Computed values

When ordered Rb0.5Li0.5HBrCl [C2, No. 5] (+2.4% uniaxial strain along [010]) is calculated with DFT-r2SCAN, the volume is 25.8 Å³/atom.

We ran LDA+U on Sr2ZrRuO6 [Fm-3m, No. 225] and found that its volume is 12.6 Å³/atom.

When RbTlZn2P2 [P-3m1, No. 164] is calculated with PET-OMat-S (machine-learned potential), the volume is 25.7 Å³/atom.

We ran SCAN on rock-salt ZrN [Fm-3m] and found that its volume is 12.0 Å³/atom. Experiment gives it a volume of 11.99 Å³/atom (diffraction).

We ran EAM (force field) on r-TiAl2 and found that its volume is 16.6 Å³/atom. Experimentally, TiAl2 (Cmmm) has a volume of 16.09 Å³/atom (diffraction).

When HfTa2VC3 [R3m, No. 160] (+1% biaxial strain in the (0001) plane) is calculated with BEEF-vdW, the volume is 12.4 Å³/atom.

We ran DFT-PBEsol on Sc3Ti5N8 [R-3m, No. 166] (+1% uniaxial strain along [1-100]) and found that its volume is 10.0 Å³/atom.

We ran PET-OMat-S (machine-learned potential) on ordered CdS0.4Se0.6 [I4/mmm, No. 139] (-2.4% uniaxial strain along [001]) and found that its volume is 22.4 Å³/atom.

We ran r2SCAN+D3(BJ)-ATM on Nb2MoVS8 [Pmm2, No. 25] and found that its volume is 18.9 Å³/atom.

When Hg2MgTe3 [P-3m1, No. 164] is calculated with BEEF-vdW, the volume is 29.7 Å³/atom.

When CaIn2Pb [P4/mmm, No. 123] is calculated with DFT-r2SCAN, the volume is 27.1 Å³/atom.

We ran DFT-HSE06 on Rb3TaTe4 [I-43m, No. 217] and found that its volume is 44.3 Å³/atom.

We ran DFT-HSE06 on TaNi2 [Fd-3m] and found that its volume is 12.6 Å³/atom. Experimentally, TaNi2 (I4/mmm) has a volume of 13.23 Å³/atom (diffraction).

We ran SevenNet-0 (machine-learned potential) on Ag7Cu [C2/m, No. 12] and found that its volume is 17.4 Å³/atom.

When H5AsCl2 [Imm2, No. 44] is calculated with rev-vdW-DF2, the volume is 19.3 Å³/atom.

When AgCu5 [R32, No. 155] is calculated with DFT-HSE06, the volume is 13.1 Å³/atom.